{"formula": "BiNbO4", "sg": "Cmc21", "case": "+0.75% uniaxial strain along [010]", "xc": "GGA-PBEsol", "minimum optical phonon frequency ω_min at the Γ point (imaginary modes negative) [1/cm]": -82.00, "average ε∞": 6.576, "directionally averaged long-wavelength refractive index": 2.564}
{"formula": "LaHTeS", "sg": "Pm", "xc": "WC", "calculated energy gap [eV]": 1.72}
{"formula": "Cu5Si (copper silicide)", "sg": "P-62m", "xc": "HISS+SOC", "density of electronic states g(E) within roughly 0.2 eV on either side of the Fermi level [states/eV per atom]": 0.219}
{"formula": "intermetallic SrAu3", "sg": "R-3m", "xc": "vdW-DF-cx", "formation energy from the elements [eV/atom]": -0.50}
{"formula": "HFeO2", "sg": "P1", "xc": "MN15", "maximum site-projected spin moment [μB]": 4.194, "experiment": "HFeO2 (Pnma): ordered moment = 3.8 μB (powder, for Fe, quoted from Bocquet and Kennedy)"}
{"formula": "intermetallic CaYIr4", "sg": "F-43m", "case": "(001) in-plane biaxial strain of +3%, no out-of-plane cell relaxation", "xc": "HISS", "calculated energy gap [eV]": 0.00}
{"formula": "Ba4GeP", "sg": "P4/mmm", "xc": "r²SCAN", "lattice parameter a [angstrom]": 5.559, "unit cell dimension c [angstrom]": 7.834, "ρ [g cm⁻³]": 4.478, "mean nearest-neighbour distance [angstrom]": 3.381, "average distance between P and its 8 nearest neighbours [angstrom]": 3.371}
{"formula": "intermetallic Nb2MoIn9", "sg": "Fmmm", "xc": "WC", "remark": "doubtful: it includes the strain energy of another functional's geometry", "formation energy from the elements [eV/atom]": 0.12}
{"formula": "Mg2HgZn2Se5", "sg": "I-4m2", "xc": "PET-MAD-S 1.6+D3(BJ) (machine-learned potential)", "formation energy from the elements [eV/atom]": -0.97}
{"formula": "TiTe2 (titanium telluride)", "sg": "I4/mmm", "xc": "LDA", "density of electronic states g(E) within roughly 0.2 eV on either side of the Fermi level [states/eV per atom]": 1.415, "spin polarisation of the electronic states near the Fermi level [%]": 82.96, "maximum site-projected spin moment [μB]": 1.109}
{"formula": "SrC2", "sg": "C2/m", "xc": "PET-MAD-S 1.6+D3(BJ) (machine-learned potential)", "remark": "without LO-TO splitting", "ω_max(Γ) [1/cm]": 1924, "experiment": "SrC2 (I4/mmm): highest zone-centre phonon = 1850 cm⁻¹ (powder)"}
{"formula": "gray tin (Sn)", "xc": "LDA", "average volume per atom [A^3/atom]": 34.0, "experiment": "volume = 34.19 Å³/atom (diffraction)"}
{"formula": "RbAgSe", "sg": "P63/mmc", "xc": "GGA-PBEsol", "average volume per atom [A^3/atom]": 28.7}
{"formula": "L12-ordered NiPt3", "xc": "HSE", "calculated energy gap [eV]": 0.00}
{"formula": "V4IBr7", "sg": "P3m1", "xc": "PBEsol+DMFT", "remark": "not the ground state", "maximum long-time d-shell magnetic moment in the paramagnetic phase [μB]": 2.994, "maximum short-time (τ = 0) d-shell moment [μB]": 3.082}
{"formula": "HfPS", "sg": "P4/nmm", "xc": "SG4", "bulk modulus K [GPa]": 141}
{"formula": "Li3LaBi2", "sg": "P-3m1", "xc": "LC-ωPBE", "average volume per atom [A^3/atom]": 23.7, "experiment": "volume = 24.06 Å³/atom (200 K, diffraction)"}
{"formula": "intermetallic Mg2CdSc6Zn3", "sg": "Cmmm", "xc": "AM05", "density of electronic states g(E) within roughly 0.4 eV on either side of the Fermi level [states/eV per atom]": 0.935}
{"formula": "Ag2CuPSe4", "sg": "I-4", "xc": "SCAN0", "average volume per atom [A^3/atom]": 23.0}
{"formula": "TiPtCu", "sg": "P4/nmm", "case": "on the lattice of TiPtAu", "xc": "r2SCAN+SOC", "density of electronic states g(E) within roughly 0.2 eV on either side of the Fermi level [states/eV per atom]": 0.405}
{"formula": "intermetallic PtPdAgIn", "sg": "Pmmm", "xc": "MACE-MPA-0 (machine-learned potential)", "remark": "without LO-TO splitting", "ω_max(Γ) [1/cm]": 164}
{"formula": "SrPbCl2I2", "sg": "P-1", "xc": "LDA", "remark": "doubtful: it includes the strain energy of another functional's geometry", "formation energy from the elements [eV/atom]": -1.73}
{"formula": "LaIr2B2N", "sg": "I4/mmm", "xc": "r²SCAN", "remark": "without LO-TO splitting", "ω_max(Γ) [1/cm]": 1072}
{"formula": "intermetallic SrYPt2Ga2", "sg": "P-3m1", "xc": "r²SCAN", "density of electronic states g(E) within roughly 0.2 eV on either side of the Fermi level [states/eV per atom]": 0.525, "Drude plasma energy ħω_p averaged over directions [eV]": 5.193, "bare in-plane plasma frequency ωp,ab [eV]": 6.018, "ħω_p,c [eV]": 2.909, "direction-averaged ρλ [10⁻¹⁶ Ω m²]": 12.57, "basal-plane resistivity scaling figure of merit (ρ0λ) [10⁻¹⁶ Ω m²]": 9.815}
{"formula": "intermetallic BaAlSn", "sg": "P-6m2", "xc": "HSE", "formation energy from the elements [eV/atom]": -0.53}
{"formula": "BaZnGe3 (barium zinc germanide)", "sg": "I4mm", "xc": "r²SCAN", "remark": "doubtful", "ħω_p,c [eV]": 1.950, "ρ0 × λ (∥ c) [10⁻¹⁶ Ω m²]": 80.57}
{"formula": "intermetallic WRhPt", "sg": "Imm2", "xc": "HSE", "minimum optical phonon frequency ω_min at the Γ point (imaginary modes negative) [1/cm]": 118.3}
{"formula": "SnSi3CGe3", "sg": "R3m", "xc": "r²SCAN", "minimum optical phonon frequency ω_min at the Γ point (imaginary modes negative) [1/cm]": 63.29}
{"formula": "ordered ZnS0.25Te0.75", "sg": "P3m1", "xc": "Stillinger-Weber (force field)", "minimum optical phonon frequency ω_min at the Γ point (imaginary modes negative) [1/cm]": 45.07}
{"formula": "InAl2As2Bi", "sg": "P3m1", "xc": "MS2", "average volume per atom [A^3/atom]": 27.4}
{"formula": "Sr2CaO3", "sg": "P-3m1", "case": "+1% biaxial strain in the (0001) plane, other dimensions held", "xc": "PET-OMat-S (machine-learned potential)", "strain energy Es [meV per atom]": 2.172, "average in-plane normal stress (+ tensile, − compressive) [GPa]": 2.085}
{"formula": "Sr6SnGeNF", "sg": "F-43m", "xc": "r²SCAN", "average volume per atom [A^3/atom]": 27.6}